| Formula | Space group | lab value | Method | Result |
|---|---|---|---|---|
| HfNb2 | I4/mmm | - | r2SCAN | unscreened Drude plasma frequency ħω_p 5.84 eV; smallest principal Drude plasma energy ħω_p 4.60 eV; lowest plasmon energy 12.78 eV; LSPR quality factor −ε′/ε″ (λ = 633 nm) 0.28; solar absorptance of an opaque sample 34 %; T_lum (film thickness 10 nm) 24 % |
| Mg6Au5As | Immm | - | r2SCAN | intraband plasma frequency 5.86 eV; root-mean-square Fermi velocity 8.60 ×10⁵ m/s; ρ·λ 13.4 ×10⁻¹⁶ Ω m²; lowest Drude plasma frequency 5.40 eV; largest intraband plasma frequency 6.49 eV; ρ × λ (best axis) 10.7 ×10⁻¹⁶ Ω m² |
| Tl2MgRh3F12 | R-3m | - | r2SCAN | Rh magnetic moment 0.25 μ_B |
| Ca4SiP | P4/mmm | - | r2SCAN | Si 3p PDOS per atom integrated over occupied states 4.5; Si 3p-band center vs. E_F (occupied states) -1.79 eV; P 3p PDOS per atom integrated over occupied states 4.9; P 3p-band center vs. E_F (occupied states) -3.15 eV |
| Ca2GeS4 | P21 | - | r2SCAN | conduction-band density-of-states effective mass 1.0 m₀; N_C (300 K) 2.5e+19 per cm³; ΔE to next CB 0.19 eV; effective hole mass 1.5 m₀; hole density-of-states effective mass 2.5 m₀; effective density of states in the valence band at 300 K 9.8e+19 per cm³ |
| cattiite (Mg3(PO4)2·22H2O) | - | - | r2SCAN+rVV10 | distance between the nearest hydrogen and oxygen atoms 0.97 angstrom; distance between the nearest phosphorus and oxygen atoms 1.54 angstrom; distance between the nearest magnesium and oxygen atoms 2.02 angstrom |
| Cs3Tl2I2Br5 | I4/mmm | - | r2SCAN+rVV10 | I 5p-band center vs. E_F (occupied states) -1.73 eV; Br 4p PDOS per atom integrated over occupied states 5.4; Br 4p-band center vs. E_F (occupied states) -2.64 eV |
| NaNbOCl4 | C2 | - | r2SCAN+rVV10 | hole eff. mass (8° from c) 1.2 m₀; hole mass 8° off the bc-plane normal 12 m₀; effective hole mass parallel to b 34 m₀ |
| Cr2VMoO6 | R3 | - | r2SCAN+U | modulus of rigidity (G) 89.0 GPa; modulus of elasticity 235 GPa; Poisson's ratio ν 0.32; ρ_calc 5.55 g/cc; modulus of hydrostatic compression 221 GPa; universal elastic anisotropy (A_U) 0.25 |
| Cs2Ac2US6 | C2/m | - | r2SCAN+rVV10 | net spin moment 0.18 μB per atom |
| Nd3IrO7 | P21/c | volume = 13.83 Å³/atom (diffraction) | r2SCAN | atomic volume 14.0 Å3/atom |
| SrY8 | Fmmm | - | r2SCAN | volume scaling exponent of the magnetic moment 0.52; modulus of hydrostatic compression 34.4 GPa |
| La6Sc2Mg | C2/m | - | r2SCAN | (ρλ)_max (worst transport axis) 42.1 ×10⁻¹⁶ Ω m² |
| Ta3MoSeS7 | R3m | - | r2SCAN+rVV10 | mean Bader basin volume V_Bader of Ta 12.5 Å³; mean Bader basin volume V_Bader of Mo 13.4 Å³; mean Bader basin volume V_Bader of Se 23.8 Å³; mean Bader basin volume V_Bader of S 22.8 Å³ |
| TiTa3Nb | C2/m | - | r2SCAN | Ti 3d PDOS per atom integrated over occupied states 2.8; Ti 3d-band center vs. E_F (occupied states) -1.28 eV; Ta 5d PDOS per atom integrated over occupied states 4.0; Ta 5d-band center vs. E_F (occupied states) -1.66 eV; Nb 4d PDOS per atom integrated over occupied states 4.4; Nb 4d-band center vs. E_F (occupied states) -1.68 eV |
| Zr3NbPd2 | P4/mmm | - | r2SCAN | theoretical band gap 0.00 eV |